First-principles data

With PBEsol, we obtain for VCr7 (I4/mmm) (at 2 GPa) a density of states within about 0.2 eV of the Fermi energy of 0.596 states/eV per atom. With optB86b-vdW, we obtain for Au2Sc3Si4 (C2/m, No. 12) a density of states within about 0.2 eV of the Fermi energy of 0.426 states/eV per atom. Calculations on AuZnSb (P6_3mc, No. 186) with r2SCAN yield a density of states within about 0.2 eV of the Fermi energy of 0.353 states/eV per atom. Calculations on MgRhCo2C (P4/mmm) (+0.75% biaxial strain in the (001) plane) with r2SCAN yield a density of states within about 0.2 eV of the Fermi energy of 0.492 states/eV per atom, a spin polarisation near the Fermi level of -2.73 % and a highest spin magnetic moment among all atomic sites of 1.310 Bohr magnetons. With HSEsol, we obtain for InNb3N (Cmcm, No. 63) a density of states within about 0.2 eV of the Fermi energy of 0.498 states/eV per atom. Calculations on SnIn2Ag6Sb (P-6m2, No. 187) with PBEsol yield a density of states within about 0.2 eV of the Fermi energy of 0.370 states/eV per atom. Calculations on Hf5C4O (Immm) with GAM yield a density of states within about 0.2 eV of the Fermi energy of 0.175 states/eV per atom. Calculations on Sr3Ga2As4 (C2/m) (+0.5% uniaxial strain along [010]) with r2SCAN yield a density of states within about 0.2 eV of the Fermi energy of 0.053 states/eV per atom, an energy relative to the unstrained structure of 0.086 meV atom⁻¹ and a uniaxial normal stress (compression negative) of 0.350 GPa. With optB88-vdW, we obtain for Sn2NbS3Se3 (R3, No. 146) (at p = 4 GPa) (remark: doubtful: the average over energy may be far from the value at the Fermi level itself, and can even change the other way) a density of states within about 0.2 eV of the Fermi energy of 0.239 states/eV per atom. Calculations on ZnGaSnBi3 (Imm2) (+4.5% shear strain between [001] and [100]) with HSE06 yield a density of states within about 0.2 eV of the Fermi energy of 0.076 states/eV per atom, an energy relative to the unstrained structure of 5.461 meV atom⁻¹ and a σ_shear of 1.142 GPa. With PBEsol, we obtain for MoTi2CrN4 (R3m, No. 160) a density of states within about 0.2 eV of the Fermi energy of 0.510 states/eV per atom, a spin polarisation near the Fermi level of 12.07 % and a highest spin magnetic moment among all atomic sites of 2.240 Bohr magnetons. With PBEsol, we obtain for Y4AlSb5 (I4/m) a density of states within about 0.2 eV of the Fermi energy of 0.327 states/eV per atom. Calculations on CuPd4Se (C2/m) with r2SCAN yield a density of states within about 0.2 eV of the Fermi energy of 0.561 states/eV per atom. Calculations on Ga2Hf3 (P4/mbm, No. 127) (+1% (001) biaxial strain) with HISS yield a density of states within about 0.2 eV of the Fermi energy of 0.738 states/eV per atom, an energy relative to the unstrained structure of 0.918 meV atom⁻¹ and an average in-plane stress (tensile positive) of 0.062 GPa. With v2-sregTM, we obtain for Mg2ScHg (I4/mmm) a density of states within about 0.2 eV of the Fermi energy of 0.410 states/eV per atom. Calculations on Pb2Mn2Ba (I4/mmm, No. 139) (at the lattice parameters of BaMn2Sn2) with PBEsol+SOC yield a density of states within about 0.2 eV of the Fermi energy of 0.378 states/eV per atom, a highest spin magnetic moment among all atomic sites of 3.523 Bohr magnetons and a maximum absolute m_orb over all atomic sites of 0.078 Bohr magnetons. With AM05+SOC, we obtain for SnInSb (F-43m, No. 216) a density of states within about 0.2 eV of the Fermi energy of 0.679 states/eV per atom and an average electron speed at the Fermi level of 8.281 10⁵ m/s. With PBEsol, we obtain for tetragonal RuSrO3 (I4/mcm, No. 140) (+1.2% (100) biaxial strain) a density of states within about 0.2 eV of the Fermi energy of 0.524 states/eV per atom, a spin polarisation near the Fermi level of -20.50 %, a highest spin magnetic moment among all atomic sites of 1.153 Bohr magnetons, an energy relative to the unstrained structure of 2.865 meV atom⁻¹ and an average in-plane stress (tensile positive) of 3.396 GPa. As measured, unstrained RuSrO3 (Pnma) has an ordered moment of 1.4 μB (for Ru, neutron powder diffraction). With rev-vdW-DF2, we obtain for ZrMoS2Te2 (P-6m2) a density of states within about 0.2 eV of the Fermi energy of 0.579 states/eV per atom. Calculations on BaRhIrSn2 (I-4m2) (+2.4% biaxial strain in the (100) plane) with PBEsol yield a density of states within about 0.2 eV of the Fermi energy of 0.397 states/eV per atom, an energy relative to the unstrained structure of 9.290 meV atom⁻¹ and an average in-plane stress (tensile positive) of 2.563 GPa. With OFR2, we obtain for RhCr (Pmma, No. 51) ([010], [001] shear strain component = +3.6%) a density of states within about 0.2 eV of the Fermi energy of 1.028 states/eV per atom, an average electron speed at the Fermi level of 3.429 10⁵ m/s, an energy relative to the unstrained structure of 5.830 meV atom⁻¹ and a σ_shear of 4.116 GPa. With PBEsol, we obtain for NiMn2PdPt2Co2 (C2/m, No. 12) a density of states within about 0.2 eV of the Fermi energy of 1.173 states/eV per atom, a spin polarisation near the Fermi level of -15.26 %, an isotropic shear modulus μ (Hill approximation) of 104.5 GPa, a VRH Young's modulus of 266.1 GPa, a highest spin magnetic moment among all atomic sites of 3.214 Bohr magnetons and a Poisson's ratio (Voigt–Reuss–Hill average) of 0.273. With BLYP, we obtain for SnPt5Sb (P4/mmm, No. 123) (at p = 6 GPa) a density of states within about 0.2 eV of the Fermi energy of 0.416 states/eV per atom. Calculations on FeCrH (Pmma, No. 51) (+1.5% (100) biaxial strain) with HSE06 yield a density of states within about 0.2 eV of the Fermi energy of 0.509 states/eV per atom.